ordered GaAs0.6Sb0.4 in #8, (0 1 0)-oriented surface, 4.2 Å thick film
functional: DFT (PBE)
theoretical direct band gap: 1.516 eV
experimental value: GaAs0.6Sb0.4 (alloy, F-43m): band gap 0.95 eV (298 K, E0 transition; flash-evaporated films and bulk samples, optical measurement)

AlBMo MAB phase in #63, (0 0 1)-oriented surface, 7.7 Å thick film
functional: WC
work function Φ: 4.21 eV

GeSiO4 in P-421m, (100) surface, 6.5 Å film
functional: DFT (PBEsol)
CBM depth below vacuum: 5.61 eV

gamma-GaSe in R3m, sheet, 1 layer
functional: r2SCAN+rVV10
ionization potential: 6.15 eV
experimental value: GaSe (phase not stated): ionisation energy 5.4 eV

Co3Ni3Sn4TeS3 in Cm
functional: DFT (PBEsol)
density of states N(E) averaged over approximately EF ± 0.4 eV: 0.658 states/eV per atom

PtPd3Ni2Si3 in Amm2
functional: WC
density of states N(E) averaged over approximately EF ± 0.2 eV: 0.216 states/eV per atom

L11 NiCu in R-3m
functional: DFT (PBEsol)
a-axis length: 2.474 Å
unit-cell parameter c: 12.20 Å

chalcopyrite CuGaSe2 in I-42d, Sn substituting for Ga, 1 in 8
functional: PBEsol+D3(BJ)
remark: doubtful: it includes the strain energy of another functional's geometry
substitution energy E_sub: 1.34 eV

γ′-Co3Ta, neutral vacant Co site, 32-atom host supercell
functional: DFT (r2SCAN)
density of states N(E) averaged over approximately EF ± 0.4 eV: 0.896 states/eV per atom

GaAlN2 in Cm, B substituting for Ga (site 1 of 2), 1 in 8
functional: SevenNet-l3i5 (machine-learned potential)
substitution energy E_sub: 0.65 eV

GeN4Si2 in #9, Si-site B (site 2 of 2), 1 out of 8
functional: DFT (PBEsol)
a-axis length: 6.492 Å
b lattice parameter: 9.247 Å
unit-cell parameter c: 5.630 Å
average nearest-neighbor distance at the 4-coordinate dopant site: 1.618 Å
ΔV_atom/V_atom: -2.461 %

Ge3N8SiSn2 in #8, neutral vacant N site (site 5 of 6), relative to the pure elements, supercell of 28 atoms
functional: DFT (PBE)
remark: doubtful: it includes the strain energy of another functional's geometry
defect formation enthalpy ΔHf: 1.59 eV

GaInO6Sc2 in #146
functional: DFT (PBEsol)
conduction-band effective mass: 0.37 m_0

Ga2AlSbAs2 in Imm2, (010) surface, 8.3 Å film
functional: SevenNet-0 (machine-learned potential)
γ_surf: 0.47 J/m^2

ordered Si2.5Ge0.5N4 in #6, N-site C (site 8 of 8), x_C = 12.5%
functional: DFT (r2SCAN)
cell spin magnetic moment: 1 μB
largest local magnetic moment (spin contribution): 0.384 μB

MoReS2Te2 in #44
functional: RPBE
density of states N(E) averaged over approximately EF ± 0.4 eV: 0.383 states/eV per atom

MnP-type zirconium monotelluride
functional: PET-OMat-S (machine-learned potential)
mean atomic volume: 24.7 Å³/atom
experimental value: volume 24.20 Å³/atom (293 K, diffraction)

GeO6SiSn in #1
functional: rigid-ion Morse (force field)
θD from the mean sound velocity: 246.2 K

TiGe2O6 in C2/c
functional: DFT (r2SCAN)
remark: doubtful
hole eff. mass (directional harmonic avg.): 2.521 m_0

In2TeS, sheet
functional: MACE-MPA-0+D3(BJ) (machine-learned potential)
ΔHf: -0.35 eV per atom

N3PTi in #38, neutral Li interstitial, 30-atom host supercell
functional: DFT (PBEsol)
largest displacement magnitude among host-lattice atoms: 0.176 Å

Ge6Si5Sn in #6, neutral antisite Ge on the Si sublattice (site 4 of 5), 24-atom host supercell
functional: HSE06@PBE
theoretical maximum gap around the Fermi energy: 0.727 eV
theoretical HOMO-LUMO energy gap ΔEHL: 0.727 eV

SnSe2, sheet
functional: r2SCAN+rVV10
ionization potential: 6.30 eV

CuS2 in Pa-3, Ni substituting for Cu, 1 in 8
functional: DFT (LDA)
density of states N(E) averaged over approximately EF ± 0.4 eV: 0.476 states/eV per atom